First-principles data

| Compound | Symmetry | Theory | Result | expt. |
|---|---|---|---|---|
| ZrTiPdSi3 | Amm2 | WC | density of electronic states g(E) within roughly 0.2 eV on either side of the Fermi level 0.700 states/eV per atom | - |
| AlB2-type ZrB<sub>2</sub> | - | r²SCAN | C<sub>33</sub> 441.5 GPa; C<sub>44</sub> 257.1 GPa; Hill-averaged Poisson ratio 0.131; longitudinal wave speed c<sub>L</sub> in a polycrystal 9.617 km s⁻¹; polycrystalline transverse sound velocity 6.267 km s⁻¹; elastic Debye temperature θ<sub>D</sub> 940.5 K | C33 = 436.1 GPa (single crystal, 300 K), C44 = 247.5 GPa (single crystal, 300 K), Poisson's ratio = 0.144 (298 K), Debye temperature = 585 K (calorimetric, low temperature, acoustic modes only convention, low-temperature heat capacity) |